{"formula": "MgZnGeS4", "sg": "Imma", "xc": "DFT-LDA", "remark": "doubtful: it includes the strain energy of another functional's geometry", "formation energy [eV per atom]": -0.7}
{"formula": "Ti4PdPt3SnSi3", "sg": "R3m", "xc": "rVV10", "remark": "doubtful: it includes the strain energy of another functional's geometry", "formation energy [eV per atom]": -0.7}
{"formula": "Mo2TaNbO8", "sg": "Cmm2", "xc": "DFT (PBEsol)", "remark": "doubtful: it includes the strain energy of another functional's geometry", "formation energy [eV per atom]": -2.3}
{"formula": "Na4MgZnSi2O8", "sg": "P1", "xc": "revPBE+D3", "remark": "doubtful: it includes the strain energy of another functional's geometry", "formation energy [eV per atom]": -2.3}
{"formula": "PtNiO4", "sg": "C2/m", "case": "2D sheet, 1 layer", "xc": "vdW-DF-C09", "remark": "doubtful: it includes the strain energy of another functional's geometry", "formation energy [eV per atom]": -0.7}
{"formula": "B6P4SbAs", "sg": "C222", "xc": "MACE-MPA-0 (machine-learned potential)", "formation energy [eV per atom]": -0.1}
{"formula": "In2GaAlO6", "sg": "R3", "xc": "PW91", "remark": "doubtful: it includes the strain energy of another functional's geometry", "formation energy [eV per atom]": -2.0}
{"formula": "Ge5Si3", "sg": "P3m1", "xc": "DFT-LDA", "remark": "doubtful: it includes the strain energy of another functional's geometry", "formation energy [eV per atom]": 0.0}
{"formula": "CrCS", "sg": "Pmn2_1", "xc": "DFT-LDA", "remark": "doubtful: the cell's symmetry or starting geometry may have kept it from a lower structure", "formation energy [eV per atom]": 0.1}
{"formula": "Be3P2", "sg": "Ia-3", "xc": "DFT-LDA", "remark": "doubtful: it includes the strain energy of another functional's geometry", "formation energy [eV per atom]": -0.2}
{"formula": "Sr4Zr3SnO12", "sg": "P4/m", "xc": "SevenNet-0+D3(BJ) (machine-learned potential)", "formation energy [eV per atom]": -3.1}
{"formula": "NaBaBi", "sg": "P-62m", "xc": "DFT (PBEsol)", "formation energy [eV per atom]": -0.8}
{"formula": "In2GaSe3", "sg": "P1", "case": "sheet, 1 layer", "xc": "r2SCAN meta-GGA", "remark": "doubtful: it includes the strain energy of another functional's geometry", "formation energy [eV per atom]": -0.7}
{"formula": "Tl2Ga2SeTe3", "sg": "Pma2", "xc": "DFT (PBE)", "remark": "doubtful: it includes the strain energy of another functional's geometry", "formation energy [eV per atom]": -0.4}
{"formula": "Si2SnGe", "sg": "Cm", "xc": "SevenNet-l3i5 (machine-learned potential)", "formation energy [eV per atom]": 0.2}
{"formula": "SrTiGeO5", "sg": "P2_1/c", "xc": "revPBE", "remark": "doubtful: it includes the strain energy of another functional's geometry", "formation energy [eV per atom]": -2.6}
{"formula": "InGaAsBi", "sg": "R3m", "xc": "optB88-vdW", "remark": "doubtful: it includes the strain energy of another functional's geometry", "formation energy [eV per atom]": 0.0}
{"formula": "Hg7SeSTe5", "sg": "Cm", "xc": "r2SCAN meta-GGA", "remark": "doubtful", "formation energy [eV per atom]": -0.2}
{"formula": "HfSiO4", "sg": "I4_1md", "xc": "SevenNet-l3i5 (machine-learned potential)", "formation energy [eV per atom]": -2.9, "lab value": "HfSiO4 (I41/amd): formation enthalpy = -2050 kJ/mol (powder, 298 K, drop solution calorimetry)"}
{"formula": "Ge2CSi7", "sg": "Cm", "xc": "DFT (PBEsol)", "remark": "doubtful: it includes the strain energy of another functional's geometry", "formation energy [eV per atom]": 0.1}
{"formula": "CuSe", "sg": "P4/nmm", "xc": "DFT-LDA", "remark": "doubtful: it includes the strain energy of another functional's geometry", "formation energy [eV per atom]": -0.1, "lab value": "CuSe (P63/mmc): formation enthalpy = -39.5 kJ/mol (298 K)"}
{"formula": "NdMn6SiGe5", "sg": "P-6m2", "xc": "MACE-MPA-0 (machine-learned potential)", "formation energy [eV per atom]": -0.3}
{"formula": "Mo4S3Te5", "sg": "Pm", "xc": "DFT-LDA", "remark": "doubtful: it includes the strain energy of another functional's geometry", "formation energy [eV per atom]": -0.5}
{"formula": "Pt4SSe7", "sg": "Pm", "xc": "PBE+D3(BJ)", "formation energy [eV per atom]": -0.4}
{"formula": "YLuAsBi", "sg": "R3m", "xc": "DFT (PBE)", "formation energy [eV per atom]": -1.1}
{"formula": "Li2La2Ge3", "sg": "Cmcm", "xc": "DFT (PBEsol)", "formation energy [eV per atom]": -0.8}
{"formula": "Ge4Te3S", "case": "sheet", "xc": "DFT (PBE)", "formation energy [eV per atom]": -0.1}
{"formula": "HfZrS4", "sg": "I-4m2", "xc": "MACE-MPA-0 (machine-learned potential)", "formation energy [eV per atom]": -1.4}
{"formula": "Sn3Ge5", "sg": "P-43m", "xc": "DFT (PBEsol)", "formation energy [eV per atom]": 0.0}
{"formula": "InAg3", "sg": "I4/mmm", "xc": "optB88-vdW", "formation energy [eV per atom]": 0.0}
{"formula": "Ga2Al4PAs5", "sg": "P3m1", "xc": "vdW-DF-cx", "remark": "doubtful: it includes the strain energy of another functional's geometry", "formation energy [eV per atom]": -0.4}
{"formula": "Pb4CdSTe4", "sg": "R3m", "xc": "DFT (PBEsol)", "formation energy [eV per atom]": -0.4}